Calculated properties

At the GGA-PBEsol level, Ru2Ta3 (P4/mmm) shows a calculated band-gap energy of 0.00 eV.
At the non-SCC DFTB (tight binding) level, high tridymite (silica) ((0001) in-plane biaxial strain of +2%) shows an energy relative to the unstrained structure of 11.80 meV/atom and a mean in-plane stress σ∥ (positive = tensile) of 5.754 GPa.
According to EAM (force field), Fe5Pt3Ni2 (P4/mmm) (-4.5% biaxial strain in the (100) plane, other dimensions held) has an energy relative to the unstrained structure of 66.90 meV/atom and a mean in-plane stress σ∥ (positive = tensile) of -21.67 GPa.
According to PBE+D3(BJ), a sheet of AsI3 (+0.5% biaxial strain in its plane) has a CBM depth below vacuum of 3.96 eV.
According to HSE06@PBE, tetragonal strontium carbide (+3% [110] uniaxial strain) has a calculated band-gap energy of 3.00 eV.
According to PBE+D3(BJ), In4SbP3 (P-43m) has a modulus of rigidity (Hill average) of 26.52 GPa, a Hill Young's modulus EH of 68.84 GPa, an elastic stiffness c11 of 79.81 GPa, an elastic stiffness c12 of 45.20 GPa, an elastic stiffness c44 of 35.31 GPa and a Voigt-Reuss-Hill Poisson ratio ν_VRH of 0.298.
According to PET-OMAD-S (machine-learned potential), GaInN2 (P3m1) (+1.5% equibiaxial strain in (0001), other strain components zero) has an energy relative to the unstrained structure of 6.241 meV/atom and a mean in-plane stress σ∥ (positive = tensile) of 4.774 GPa.
At the GGA-PBE level, PbSiGe2 (P3m1) (+1.5% equibiaxial strain in (0001), other strain components zero) (remark: doubtful) shows a Fermi velocity averaged over the Fermi surface of 3.624 10⁵ m/s.
According to GGA-PBEsol, NiCd2H4 (Cmmm) (lattice fixed to that of Mg2NiH4) has an average nearest-neighbour interatomic distance of 1.721 Å and an average distance from the Cd site to its 8 nearest neighbors of 2.262 Å.
Experimentally, LaAlO3 (perovskite, R-3c) has a band gap of 5.6 eV. According to HSE06@PBE, lanthanum aluminate (Imma) has a calculated band-gap energy of 5.59 eV.
At the GGA-PBE level, LaTaO4 (Cmc21) (+3.6% shear strain between [100] and [010]) shows an average nearest-neighbour interatomic distance of 2.036 Å, a minimum first-shell coordination distance d_min of La of 2.388 Å and a maximum distance from La to its first-shell neighbors of 3.131 Å.
According to BLYP, PbBi2Ba (P4/mmm) has a D(E) averaged from about 0.2 eV below to about 0.2 eV above EF of 0.718 states/eV per atom, a modulus of rigidity (Hill average) of 8.29 GPa, a Hill Young's modulus EH of 22.74 GPa, an elastic stiffness c11 of 36.25 GPa, an elastic stiffness c12 of 23.04 GPa and an elastic stiffness c13 of 26.02 GPa.
In the lab, Sn (I41/amd) shows a volume of 27.05 Å³/atom (diffraction). According to DFT-LDA, tin (P63/mmc) has a volume per atom of 32.9 A^3/atom.
At the WC level, YGa3N4 (Cm) shows a conduction-band effective mass of 0.16 m0.
In experiments on InTaO4 (P2/c), the highest zone-centre phonon is 829 cm⁻¹ (powder, Raman scattering). At the GGA-PBEsol level, InTaO4 (I41/amd) (remark: without LO-TO splitting) shows a maximum zone-center phonon frequency (no LO-TO splitting) of 873 cm-1.
At the GGA-PBEsol level, TiTaZr2Si4 (Pm) shows a volume per atom of 16.0 A^3/atom.
According to HSE06@PBE, AlCsSiO4 (P63) has a calculated band-gap energy of 6.37 eV.
At the DFT-LDA level, Sc4AlN5 (R-3m) shows a volume per atom of 10.3 A^3/atom.
At the r²SCAN+D3(BJ) level, AsTe (P63/mmc) (started as wurtzite) shows a Fermi velocity averaged over the Fermi surface of 6.021 10⁵ m/s and an energy relative to the rock-salt phase of 239.8 meV/atom.
At the PBE+D3(BJ) level, AgLa3SiS7 (P63) (-1.5% equibiaxial strain in (0001), other strain components zero) shows a conduction-band effective mass of 0.91 m0.
At the GGA-PBEsol level, InScZnO4 (R3m) (+1.6% biaxial strain in the (11-20) plane, other dimensions held) shows a conduction-band effective mass of 0.25 m0.
At the GGA-PBEsol level, Sn2STe (C2/m) shows an average distance from the Sn site to its 6 nearest neighbors of 3.024 Å.
At the GGA-PBE level, a sheet of ZrPtS2Se2 (+3% uniaxial strain in its plane, at right angles to a shortest lattice vector) shows an in-plane lateral strain of -0.490 %.
According to LAK, Ba2AlTaO6 (Fm-3m) (remark: doubtful) has a reciprocal of the direction-averaged inverse hole effective mass of 1.248 m0.
At the optB88-vdW level, MoHfN2 (P-3m1) (+1.5% [1-100] uniaxial strain) shows a D(E) averaged from about 0.2 eV below to about 0.2 eV above EF of 0.342 states/eV per atom.
According to GGA-PBE, Y2Sc2InN5 (C2/m) has a reciprocal of the direction-averaged inverse hole effective mass of 0.526 m0.
At the GGA-PBEsol level, ZnMg3O4 (R-3m) (remark: doubtful: it includes the strain energy of another functional's geometry) shows a relative energy E_rel (reference: P21/m structure) of 1.81 meV/atom.
According to GGA-PBEsol, SnTiSr2O6 (P4/mmm) (at 2 GPa) has a volume per atom of 12.5 A^3/atom.
At the MACE-MPA-0 (machine-learned potential) level, scandium niobate (P-4m2) (at 8 GPa) shows a volume per atom of 10.4 A^3/atom.
As measured, RbAu3Se2 (P-3m1) has a = 6.112 Å (single crystal, single-crystal diffraction). According to GGA-PBE, RbAu3Se2 (P-3m1) has a lattice parameter a of 6.284 Å, a lattice parameter c of 5.636 Å, a D_calc of 7.189 g/cm3, an average nearest-neighbour interatomic distance of 2.695 Å, a minimum first-shell coordination distance d_min of Se of 2.474 Å and a maximum distance from Se to its first-shell neighbors of 2.474 Å.
According to revTPSS, rutile vanadium dioxide (+2% [100] uniaxial strain) has a net magnetization of 0.33 Bohr magnetons per atom.
According to rigid-ion Morse (force field), Sn3SiO8 (R-3) ((0001) in-plane biaxial strain of +0.8%) has an energy relative to the unstrained structure of 2.287 meV/atom and a mean in-plane stress σ∥ (positive = tensile) of 4.385 GPa.